DFT results

Q: What does HISS give for As₄CaPb₂Zn [I4̄]?
A: The calculated smallest direct gap is 0.379 eV.

Task: estimate the DD-RSH-CAM result for AsBaFZn [P4/nmm] (in the unit cell of SrZnAsF).
Answer: calculated smallest direct gap 1.423 eV

Task: estimate the HSE03 result for GaIn₂N₄Sc [Cm].
Answer: calculated smallest direct gap 2.394 eV

Task: estimate the HSE12s+SOC result for Ga3BP3Sb [Amm2].
Answer: calculated smallest direct gap 1.424 eV

Q: What does HSE06 give for cubic MgO₂?
A: The calculated smallest direct gap is 6.297 eV.
When MgO2 (Pa-3) is measured, the optical gap is 4.41 eV (nanostructure, UV-Vis absorption).

Q: What does HSE06 give for B₃N₂P [I4̄m2] (-0.8% [110] uniaxial strain)?
A: The calculated smallest direct gap is 2.602 eV.

Q: What does BEEF-vdW give for AuCs₂I [P4/mmm]?
A: The calculated smallest direct gap is 2.854 eV.

Q: What does HSE06 give for Ag2CdSnSe4 [I-42m]?
A: The calculated smallest direct gap is 0.744 eV.

Q: What does HISS give for Al₂GaLu₂N₅ [I4̄m2]?
A: The calculated smallest direct gap is 3.658 eV.

Q: What does HSE12s give for In4AsP3 [Cm]?
A: The calculated smallest direct gap is 1.194 eV.

Q: What does PBE0@PBE give for Ba₂ClP [R3̄m]?
A: The calculated smallest direct gap is 2.525 eV.

Task: estimate the r2SCAN result for Ge₂S₃ [R3̄].
Answer: calculated smallest direct gap 0.655 eV

Task: estimate the AK13 result for Mg₄RbSb₃ [R3̄m].
Answer: calculated smallest direct gap 1.747 eV

Task: estimate the PBEsol result for KP₃ [I4/mcm].
Answer: calculated smallest direct gap 0.870 eV

Task: estimate the M05 result for Br₆Cu₂Te [R3̄] (-1.2% [11̄00] uniaxial strain).
Answer: calculated smallest direct gap 3.648 eV

Q: What does HSE06 give for Ca₂HN [R3̄m]?
A: The calculated smallest direct gap is 2.940 eV.